Task: estimate the HSE06+D3(BJ) result for Ag2Ga2SSe3 in R3m (on the lattice of In2Ga2SSe3).
Answer: calculated electronic band gap 0.00 eV

Task: estimate the GGA-PBEsol result for tetragonal HgCa2NAs in P4/mmm, tetragonal.
Answer: calculated electronic band gap 0.00 eV

Q: What does GGA-PBEsol give for tetragonal GaZnMg2Ba in I4mm, tetragonal?
A: The calculated electronic band gap is 0.00 eV.

Q: What does HSE give for rhombohedral TiSiC2 in R3m, rhombohedral (ε_biax = -1% in the (0001) plane)?
A: The calculated electronic band gap is 1.69 eV.

Q: What does DD-r2SCANH give for TeSe3O8 in Pm?
A: The calculated electronic band gap is 5.78 eV.

Q: What does M08-SO give for rhombohedral ZrAg2Cl6 in R-3, rhombohedral (ε_biax = -1% in the (0001) plane)?
A: The calculated electronic band gap is 6.90 eV.

Q: What does CAM-B3LYP give for wurtzite GaP in P63mc, hexagonal?
A: The calculated electronic band gap is 4.84 eV.
When GaP (P63mc) is measured, the band gap is 2.19 eV (nanostructure, film, 10 K, photoluminescence excitation).

Task: estimate the HSE result for monoclinic Al4Ag3Zn5 in Cm, monoclinic.
Answer: calculated electronic band gap 0.00 eV

Q: What does DD-PBE0 give for SnO in Pca21?
A: The calculated electronic band gap is 2.45 eV.
Experimentally, SnO (P4/nmm) has a band gap of 0.7 eV.

Q: What does HSE give for cubic WMgSrBaO6 in F-43m, cubic?
A: The calculated electronic band gap is 4.36 eV.

Q: What does HSE give for triclinic PbCaCl2I2 in P-1, triclinic?
A: The calculated electronic band gap is 3.94 eV.

Task: estimate the vdW-DF-C09 result for K2YBiTe4 in P2/m.
Answer: calculated electronic band gap 1.54 eV